Computed values

gold in R3̄m, No. 166 by revPBE -> computed electronic band gap 0.00 eV; vs lab value: Au (phase not stated): band gap 0 eV (a metal, no gap)
tetragonal BaFe2As2 in I4/mmm, (101) surface, 11.3 Å film by DFT-r2SCAN (remark: doubtful) -> WF 4.12 eV; vs lab value: BaFe2As2 (122-type iron arsenide, I4/mmm): work function 1.8 eV ((001) face, photoemission spectroscopy)
CoTi in Pm-3m, (110) surface, 8.3 Å film by DFT-PBEsol (remark: doubtful) -> average nearest-neighbour interatomic distance 2.448 Å, geometric slab thickness excluding atomic radii 6.347 Å, shortest interatomic distance 2.348 Å
TiVSi₄ in F222, No. 22, (110) facet, d_slab = 8.1 Å by DFT-PBE -> electronic DOS in a window of about ±0.2 eV centered on the Fermi energy 0.665 states/eV per atom
Rb2HfI2Cl4 in I4/mmm by DFT-PBE -> atomic volume 37.1 Å^3/atom
ordered CaSe₀.₅Te₀.₅ in R3m, No. 160, (112̄0) facet, d_slab = 4.7 Å by HSE06@PBE -> computed lowest direct bandgap 3.398 eV
rock-salt silver(I) chloride, substitutional Li on the Ag site, 1-in-16 replacement by DFT-PBEsol -> substitution energy E_sub -2.79 eV
BaMg₂P₂ in P3̄m1, No. 164, (112̄0) facet, d_slab = 13.2 Å by DFT-PBE -> valence band maximum below the vacuum level 4.05 eV
ScAlTaVO8 in I-4 by DFT-PBEsol -> conduction-band effective mass 1.08 mₑ
wurtzite GaSb in P63mc, (10-10) surface, 7.5 Å film by PET-OMat-S (machine-learned potential) -> surface energy γ 0.39 J/m²
Ta₂Nb₂C₃ in R3m, No. 160, neutral vacant Ta site (3-fold site), supercell size: 28 atoms, reference: pure elements by MACE-MPA-0 (machine-learned potential) -> formation energy E_f 4.20 eV
La₃Ag₄Sn₄ in Immm, No. 71 by PET-MAD-S 1.6 (machine-learned potential) -> atomic volume 25.3 Å^3/atom
indium in P6₃/mmc, No. 194, (101̄0) facet, d_slab = 11.4 Å by DFT-r2SCAN -> electronic DOS in a window of about ±0.2 eV centered on the Fermi energy 0.462 states/eV per atom
YGa₂ in P6/mmm, No. 191, neutral antisite Ga on the Y sublattice, 24-atom supercell by DFT-r2SCAN -> average nearest-neighbor outward relaxation at the defect site 0.054 Å, maximum host-atom displacement Δr_max 0.118 Å
GeSc₂Te₄ in I4̄m2, No. 119, substitutional Al on the Ge site, 1-in-5 replacement by DFT-r2SCAN -> substitution energy E_sub -0.24 eV
Hf₂VRh in P4/mmm, No. 123, (110) facet, d_slab = 9.1 Å by DFT-PBE -> electronic DOS in a window of about ±0.2 eV centered on the Fermi energy 1.047 states/eV per atom